DFT results

1. tetragonal Au1 Pt3 Sn4 Sr2 in P-4m2, #115: r2SCAN+rVV10 (remark: doubtful) DOS near E<sub>F</sub> (about ±0.2 eV) 0.384 states/eV per atom
2. monoclinic Cu1 Ta1 Te2 in P2<sub>1</sub>/m, #11: vdW-DF calculated energy gap 0.0 eV
3. monoclinic Ag2 Cr1 Cu2 Te4 in C2/m, #12: GGA-PBEsol DOS near E<sub>F</sub> (about ±0.2 eV) 0.355 states/eV per atom, spin polarization near the Fermi level 22.09 %, largest on-site spin moment 3.119 μ_B
4. Zr4InSiC2 in P-6m2: WC DOS near E<sub>F</sub> (about ±0.2 eV) 0.361 states/eV per atom
5. rhombohedral BiAlO<sub>3</sub> in R3c, #161: HSE calculated min. direct gap 4.215 eV
6. C4H12Br4FeP in F-43m, at 1.5 GPa: HISS calculated energy gap 3.5 eV
7. monoclinic Al3 Cu2 Hf1 Ni1 Sc2 in Cm, #8: r²SCAN DOS near E<sub>F</sub> (about ±0.4 eV) 0.456 states/eV per atom, energy relative to the Amm2 ordering -3.959 meV/atom
8. PdCo2PtGe2 in P3m1: PET-OMat-S (machine-learned potential) volume 14 Å^3/atom
9. tetragonal C1 O2 in P4<sub>2</sub>/mnm, #136: HSE06+D3 (remark: doubtful: two programs disagree under rVV10) volume 15 Å^3/atom; vs lab value: C1 O2 (Pa-3): volume = 14.82 Å³/atom (150 K, diffraction)
10. tetragonal Li2 Na2 Se1 Te1 in P4mm, #99: vdW-DF3-opt1 volume 22 Å^3/atom
11. tetragonal O4 Rb3 Rh1 in I4/mmm, #139: GGA-PBEsol volume 19 Å^3/atom
12. monoclinic H1 I3 in P2<sub>1</sub>/m, #11: sX-LDA calculated energy gap 1.4 eV
13. monoclinic Be1 Hg2 Se1 Te2 in Cm, #8: GGA-PBEsol (remark: without LO-TO splitting) ω<sub>max</sub>(Γ) 466 cm-1
14. CaZn in Pm-3m: PET-OMAD-S (machine-learned potential) formation energy -0.2 eV atom⁻¹
15. hexagonal Au1 Co1 O2 in P6<sub>3</sub>/mmc, #194, uniaxially strained by -2.25% along [0001]: GGA-PBEsol (remark: doubtful: the gap is so narrow that the bands may be crossed or inverted) calculated energy gap 0.1 eV
16. tetragonal Al2 Au2 Ba1 in I4/mmm, #139, pressure: 0.5 GPa: DFT-LDA (remark: doubtful: it includes the strain energy of another functional's geometry) enthalpy with the P4/nmm phase taken as zero 73.58 meV/atom
17. Rb2CuVCl6 in P-3m1: MACE-MPA-0 (machine-learned potential) formation energy -1.5 eV atom⁻¹
18. HfNiC2 in P4/nmm: r²SCAN elastic stiffness constant C<sub>33</sub> 546.3 GPa, elastic stiffness constant C<sub>44</sub> 76.37 GPa, Poisson's ratio from the Hill-averaged bulk and shear moduli 0.293, polycrystalline P-wave velocity 6.142 km/s, transverse acoustic velocity v<sub>T</sub> in polycrystalline form 3.323 km/s, Debye temperature (elastic) 511.8 K
19. monoclinic As1 B2 P1 in Cm, #8: evGW0@r2SCAN calculated energy gap 1.7 eV
20. Li2Ga2SiS6 in Cc: MACE-MPA-0+D3(BJ) (machine-learned potential) bulk elastic modulus 39 GPa
21. orthorhombic Fe7 Pd1 in Pmmm, #47: GGA-PBEsol DOS near E<sub>F</sub> (about ±0.2 eV) 0.972 states/eV per atom, spin polarization near the Fermi level -17.84 %, modulus of rigidity (Hill average) 75.21 GPa, Hill Young's modulus E<sub>H</sub> 198.4 GPa, largest on-site spin moment 2.762 μ_B, magnetocrystalline anisotropy energy (positive for an easy axis) 0.006 meV/atom
22. W4Se5Te3 in P3m1, +2% biaxial strain in the (0001) plane: DFT-LDA volume 22 Å^3/atom
23. Ca2TaPt4Si3 in P-4m2: MS2 (remark: doubtful: it includes the strain energy of another functional's geometry) formation energy -0.7 eV atom⁻¹
24. hexagonal F3 La1 in P6<sub>3</sub>/mmc, #194: DFT-LDA median of the energy distribution of optical transitions 11.35 eV